Simulation summary

revPBE+D3(BJ) run on Zn2SeTe in P3m1, neutral Se vacancy (site 1 of 3), 36-atom cell finished: calculated largest energy gap near the Fermi level = 1.014 eV, calculated HOMO-LUMO gap = 1.014 eV [experiment: undoped ZnSe0.5Te0.5 (alloy, F-43m): band gap 2.3 eV]
PBE0 run on thallous iodide in #139, neutral iodine interstitial (I_{i}), +1% biaxial strain in the (001) plane, 32-atom supercell (remark: doubtful: the k-mesh, or the interpolation on it, may be too coarse) finished: calculated largest energy gap near the Fermi level = 2.542 eV, calculated HOMO-LUMO gap = 0.824 eV, net spin magnetization integrated over the cell = 1 μB, highest spin moment of any atom = 0.259 μB [experiment: undoped TlI (Cmcm): band gap 2.8 eV]
HSEsol run on Sc2Ge2Te5 in #164, sulfur-on-tellurium substitution (S_{Te}) (next to 6 Ge), substituted fraction x = 1/20 finished: calculated largest energy gap near the Fermi level = 1.135 eV, calculated HOMO-LUMO gap = 1.135 eV
r2SCAN+D3(BJ)-ATM run on Ga5Al3Se8 in #156, neutral missing aluminum atom (v_{Al}) (site 1 of 3), 48-atom supercell finished: calculated largest energy gap near the Fermi level = 1.257 eV, calculated HOMO-LUMO gap = 0.000 eV
PBE0 run on CdCr2Se4 in I41/amd, Ti substituting for Cr, 1 in 8 (remark: doubtful) finished: calculated largest energy gap near the Fermi level = 1.822 eV [experiment: undoped CdCr2Se4 (Fd-3m): band gap 1.16 eV (20 K)]
r2SCAN+D3(BJ) run on cuprite (dicopper oxide) finished: calculated largest energy gap near the Fermi level = 0.832 eV, calculated HOMO-LUMO gap = 0.832 eV [experiment: band gap 2.17 eV (300 K, direct)]
AM05 run on WMoO4, two-dimensional crystal finished: calculated largest energy gap near the Fermi level = 1.200 eV, calculated HOMO-LUMO gap = 1.200 eV
SCAN run on TiSn2S6, hafnium-on-tin substitution (Hf_{Sn}) in a sheet, substituted fraction x = 1/6 (remark: doubtful: the cells may differ in a second way, such as a distortion that only some of them made, so their differences needn't come from the stated change) finished: calculated largest energy gap near the Fermi level = 0.998 eV, calculated HOMO-LUMO gap = 0.998 eV
HSE06@PBE run on CdMgZn2Se2Te2 in #35, neutral magnesium-on-zinc antisite (Mg_{Zn}), 32-atom supercell finished: calculated largest energy gap near the Fermi level = 1.787 eV, calculated HOMO-LUMO gap = 1.787 eV
rev-vdW-DF2 run on tungsten diselenide in #194, (0001) biaxial strain, ε_∥ = -4.5% finished: calculated largest energy gap near the Fermi level = 0.778 eV, calculated HOMO-LUMO gap = 0.778 eV [experiment: unstrained WSe2 (P63/mmc): band gap 1.2 eV (indirect)]
DFT-LDA run on In2Al3Sb5 in #1, neutral indium-on-aluminum antisite (In_{Al}) (site 1 of 3), 30-atom supercell finished: calculated largest energy gap near the Fermi level = 0.211 eV, calculated HOMO-LUMO gap = 0.211 eV
DFT-LDA run on CdZn4S4Se in #8, neutral cadmium-on-zinc antisite (Cd_{Zn}) (site 3 of 4), 30-atom supercell finished: calculated largest energy gap near the Fermi level = 0.639 eV, calculated HOMO-LUMO gap = 0.639 eV
hybrid DFT (HSE06) run on LaN3O6 in #160, carbon-on-nitrogen substitution (C_{N}), x_C = 6.67% finished: calculated largest energy gap near the Fermi level = 3.464 eV, calculated HOMO-LUMO gap = 0.229 eV, net spin magnetization integrated over the cell = 1 μB, highest spin moment of any atom = 0.082 μB
r2SCANh run on In2PAs in #115, neutral missing arsenic atom (v_{As}), 32-atom supercell (remark: doubtful: the step to a band edge, which was taken from another method's bands, may not hold here) finished: calculated largest energy gap near the Fermi level = 0.259 eV, calculated HOMO-LUMO gap = 0.032 eV
B3LYP run on B1 potassium chloride, neutral missing chlorine atom (v_{Cl}), 32-atom supercell finished: calculated largest energy gap near the Fermi level = 4.759 eV, calculated HOMO-LUMO gap = 1.314 eV, highest spin moment of any atom = 0.009 μB [experiment: undoped KCl (rock salt, Fm-3m): band gap 8.7 eV (mostly low-temperature values)]
optB88-vdW run on GaAlSb2 in #160 finished: calculated largest energy gap near the Fermi level = 0.436 eV, calculated HOMO-LUMO gap = 0.436 eV
DFT (PBEsol) run on monoclinic zirconium oxide in #14, chlorine-on-oxygen substitution (Cl_{O}) (4-fold site), substituted fraction x = 1/16 finished: calculated largest energy gap near the Fermi level = 3.622 eV, calculated HOMO-LUMO gap = 0.000 eV [experiment: undoped ZrO2 (P21/c): band gap 5.3 eV]
hybrid DFT (HSE06) run on HfZr2TiO8 in #82 finished: calculated largest energy gap near the Fermi level = 5.080 eV, calculated HOMO-LUMO gap = 5.080 eV
HSE06@PBE run on Mg2SnGeN4 in Pc finished: calculated largest energy gap near the Fermi level = 2.814 eV, calculated HOMO-LUMO gap = 2.814 eV
PBE0@PBE run on Cd3ZnTe2Se2 in #35 finished: calculated largest energy gap near the Fermi level = 1.831 eV, calculated HOMO-LUMO gap = 1.831 eV
DFT (PBE) run on Al3GaN4 in #221, neutral missing nitrogen atom (v_{N}) (next to 4 Al and 2 Ga), 32-atom supercell finished: calculated largest energy gap near the Fermi level = 1.826 eV, calculated HOMO-LUMO gap = 0.000 eV [experiment: Al0.75Ga0.25N (alloy, wurtzite, P63mc): band gap 5.25 eV (film, 300 K, deep-UV photoluminescence)]
DFT (PBE) run on Ga5P2As3 in I-4m2, neutral As vacancy (site 1 of 2), 30-atom cell finished: calculated largest energy gap near the Fermi level = 0.666 eV, calculated HOMO-LUMO gap = 0.000 eV [experiment: undoped GaAs0.6P0.4 (alloy, F-43m): band gap 1.91 eV (300 K)]
DFT-LDA run on Al3AsSb2 in #156 finished: calculated largest energy gap near the Fermi level = 0.264 eV, calculated HOMO-LUMO gap = 0.264 eV
B3LYP run on Ag2AlGaS4 in I-4 finished: calculated largest energy gap near the Fermi level = 3.057 eV, calculated HOMO-LUMO gap = 3.057 eV
hybrid DFT (HSE06) run on germanium diselenide, two-dimensional crystal finished: calculated largest energy gap near the Fermi level = 1.548 eV, calculated HOMO-LUMO gap = 1.548 eV
PBE0@PBE run on MgCdPCl in I212121 finished: calculated largest energy gap near the Fermi level = 3.192 eV, calculated HOMO-LUMO gap = 3.192 eV
HSE03 run on TaNbWSe4S2, neutral S vacancy (next to 2 Ta and 1 W) in a sheet, 27-atom cell finished: calculated largest energy gap near the Fermi level = 1.104 eV, calculated HOMO-LUMO gap = 0.262 eV
r2SCAN+D3(BJ) run on HfSiC2 in Cmc21, neutral Si vacancy, under +1.5% of biaxial strain in the (10-10) plane (on the ordered crystal's own axes), 32-atom cell (remark: doubtful: the cells may differ in a second way, such as a distortion that only some of them made, so their differences needn't come from the stated change) finished: calculated largest energy gap near the Fermi level = 0.411 eV, calculated HOMO-LUMO gap = 0.218 eV
hybrid DFT (HSE06) run on InGa2P3 in P21 finished: calculated largest energy gap near the Fermi level = 1.977 eV, calculated HOMO-LUMO gap = 1.977 eV
DFT (PBEsol) run on Lu4AlNbO10 in Cc finished: calculated largest energy gap near the Fermi level = 3.503 eV, calculated HOMO-LUMO gap = 3.503 eV
DFT (PBEsol) run on sodium antimonite in #15, neutral missing sodium atom (v_{Na}), 32-atom supercell finished: calculated largest energy gap near the Fermi level = 1.302 eV, calculated HOMO-LUMO gap = 0.000 eV
DFT (r2SCAN) run on Ca2Mg4AsN3 in #1, lanthanum-on-calcium substitution (La_{Ca}) (5-fold site), substituted fraction x = 1/6 finished: calculated largest energy gap near the Fermi level = 0.287 eV, calculated HOMO-LUMO gap = 0.201 eV